We ran r2SCAN meta-GGA on TlAg₂IF₂ in P2₁/m and found that its mean atomic volume is 22.3 Å3/atom.
When Ag₅Au₃S₄ in P1 is calculated with r2SCAN meta-GGA, the mean atomic volume is 22.6 Å3/atom.
When RbCuZrTe₃ in P2₁/m is calculated with r2SCAN+rVV10, the mean atomic volume is 31.2 Å3/atom.
We ran r2SCAN+rVV10 on NaCuZrCl₆ in P3̄1c and found that its mean atomic volume is 23.5 Å3/atom.
We ran r2SCAN+U+rVV10 on RbCaMnCl₅ in C2/c and found that its mean atomic volume is 30.0 Å3/atom.
We ran r2SCAN meta-GGA on Cd₂P₃Cl in C2/c and found that its mean atomic volume is 22.6 Å3/atom. Experimentally, Cd2P3Cl (Cc) has a volume of 22.13 Å³/atom (diffraction).
When Fe₄RhIr in C2/m is calculated with r2SCAN meta-GGA, the mean atomic volume is 12.9 Å3/atom.
We ran r2SCAN+rVV10 on C₂O₂Cl₄ in P2₁/c and found that its mean atomic volume is 19.8 Å3/atom. Experiment gives it a volume of 20.43 Å³/atom (diffraction).